| formula | symmetry | theory | remark | result | measured |
|---|---|---|---|---|---|
| LiLuS2 | I4_1/amd | SCAN+rVV10 | - | hole mass (harmonic mean over directions) 0.552 m_e | - |
| TlIn3H4Se4 | P1 | PBEsol | - | hole mass (harmonic mean over directions) 1.851 m_e | - |
| LiSr2AsO | P4/mmm | r²SCAN | - | hole mass (harmonic mean over directions) 0.188 m_e | - |
| Cs5RbCl2Br4 | C2/m | HSE12 | doubtful | hole mass (harmonic mean over directions) 1.800 m_e | - |
| Ga2Al3N5 | Imm2 | mBJ | - | hole mass (harmonic mean over directions) 0.975 m_e | - |
| Ca4NSbTe | Cmcm | PBEsol | - | hole mass (harmonic mean over directions) 0.251 m_e; shear modulus (Hill average) 32.25 GPa; Young's modulus (Hill average) 79.69 GPa; Poisson's ratio (Hill average) 0.236; longitudinal speed of sound in a polycrystal 4.843 km/s | - |
| strontium carbonate | R3m | BEEF-vdW | - | hole mass (harmonic mean over directions) 2.092 m_e; shear modulus (Hill average) 27.47 GPa; Young's modulus (Hill average) 69.03 GPa; elastic constant C11 125.9 GPa; elastic constant C12 38.61 GPa | SrCO3 (Pnma): shear modulus = 31 GPa (Brillouin scattering) |
| BaRaPd2O6 | P3m1 | LDA | doubtful | hole mass (harmonic mean over directions) 2.060 m_e | - |
| SrCaSn2N4 | P4mm | PBEsol | doubtful | hole mass (harmonic mean over directions) 0.772 m_e | - |
| Cu2ZnCl4 | I-42m | PBEsol | - | hole mass (harmonic mean over directions) 1.496 m_e; shear modulus (Hill average) 10.48 GPa; Young's modulus (Hill average) 27.49 GPa; elastic constant C11 31.21 GPa; elastic constant C12 18.47 GPa | - |
| Cd3MoN4 | Pmn2_1 | HISS | doubtful | hole mass (harmonic mean over directions) 1.234 m_e | - |
| LiBaOH | P4/nmm | HSE06 | doubtful | hole mass (harmonic mean over directions) 0.828 m_e | - |